## Cu2AlGaO4 in P-3m1
GW (G₀W₀@PBE) results
calculated minimum direct band gap: 2.991 eV

## SnO in Pmn2<sub>1</sub>, +1% uniaxial strain along [001], other dimensions held
PBE+D3(BJ) results
calculated minimum direct band gap: 1.879 eV
measured: unstrained SnO (P4/nmm): smallest direct gap 2.27 eV

## 4H-SiC in P6<sub>3</sub>mc, -0.8% biaxial strain in the (0001) plane
GFN1-xTB (tight binding) results
calculated minimum direct band gap: 3.099 eV
measured: unstrained SiC (cubic, F-43m): smallest direct gap 6.0 eV (300 K)

## orthorhombic-I HfO<sub>2</sub> in Pbca, +1.6% biaxial strain in the (100) plane, other dimensions held
HSE06@PBE results
calculated minimum direct band gap: 5.830 eV
measured: unstrained HfO2 (monoclinic, P21/c): smallest direct gap 5.61 eV (powder, 300 K, diffuse reflectance)

## AuCa<sub>2</sub>As in Fm-3m, +3% biaxial strain in the (110) plane, other dimensions held
HSE06 results
calculated minimum direct band gap: 0.303 eV

## rhombohedral LaGaO3 in R-3c
GW (G₀W₀@PBE) results
calculated minimum direct band gap: 4.963 eV
measured: LaGaO3 (Pnma): band gap 4.4 eV

## BaB<sub>2</sub>ZrO<sub>6</sub> in R-3, +1% biaxial strain in the (0001) plane
HSEsol results
calculated minimum direct band gap: 5.902 eV

## 1T-SnSe<sub>2</sub> in P-3m1, -1% uniaxial strain along [1-100]
HSE06@PBE results
calculated minimum direct band gap: 1.569 eV
measured: unstrained SnSe2 (P-3m1): smallest direct gap 1.62 eV (optical measurement)

## PtSn<sub>3</sub>S<sub>8</sub> in R-3m, +0.8% biaxial strain in the (0001) plane
HSE06@PBE results
calculated minimum direct band gap: 1.812 eV

## anatase TiO<sub>2</sub> in I4<sub>1</sub>/amd, at 2 GPa
HSE06 results
calculated minimum direct band gap: 3.925 eV
measured: TiO2 (anatase, I41/amd) at ambient pressure: smallest direct gap 3.5 eV

## W<sub>5</sub>S<sub>6</sub>Se<sub>4</sub> in Cm, -2.4% biaxial strain in the (001) plane, other dimensions held
LDA results
calculated minimum direct band gap: 1.383 eV

## Cd2HgS2Se in P3m1, +0.8% biaxial strain in the (0001) plane
HSE06@PBE results
calculated minimum direct band gap: 0.948 eV